Compound  Symmetry  Case  Theory  Remark  Result  experiment
ordered In0.5Al0.5Bi  I-42d  Sn_In, sublattice concentration 1/8  HSE06  doubtful: it includes the strain energy of another functional's geometry  substitutional energy 0.71 eV  -
Pd3Au2Al  Cmmm  Zn_Pd (13-fold site), 16.7% Zn doping  r2SCAN+SOC  -  average DOS within approximately ±0.4 eV of the Fermi level 0.289 states/eV per atom  -
Co2Te2ClBr  Pmm2  sheet, 1 layer  LDA  -  cleavage energy Ecl 0.36 J/m²  -
AcCN2F(010)  P21/m  6.2 Å thick film  HISS  -  theoretical minimum direct band gap 5.080 eV  -
Mg6Ga5N  R-3c  -  HSE06  -  E_f -0.22 eV atom⁻¹  -
Sc3SnO  P4/mbm  (100) surface, 12.3 Å film  HSE06  doubtful: it includes the strain energy of another functional's geometry  surface energy γ 1.27 J/m²  -
ordered AgGaSe1.5Te0.5  C2  Ge_Ga, sublattice concentration 1/8  HSE06  -  theoretical largest gap near EF 0.705 eV; theoretical energy of the lowest unoccupied state relative to the highest occupied state 0.000 eV  -
Ta4Rh(110)  I4/m  5.0 Å thick film  r2SCAN  -  work function 4.06 eV  -
MgPb3SnS5(11-20)  R3m  8.1 Å thick film  SCAN  doubtful: the cells may differ in a second way, such as a distortion that only some of them made, so their differences needn't come from the stated change  theoretical minimum direct band gap 1.705 eV  -
Y3Sb2Te(10-10)  P-3m1  11.2 Å thick film  PBEsol  -  work function 3.77 eV  -
γ-InSe  R3m  freestanding sheet, 1 monolayer  rev-vdW-DF2  -  theoretical bandgap 1.49 eV  InSe (gamma, layered, R3m): optical gap 1.55 eV (few layers, 4 layers, 300 K, photoluminescence)
NbSn3S8  P3m1  Br substituting for S (site 3 of 8), 1 in 24  r2SCAN+D3(BJ)  -  unit cell dimension a 3.610 Å; cell length c 23.95 Å; average nearest-neighbor distance at the 3-coordinate dopant site 2.840 Å; ΔV_atom/V_atom 1.369 %  -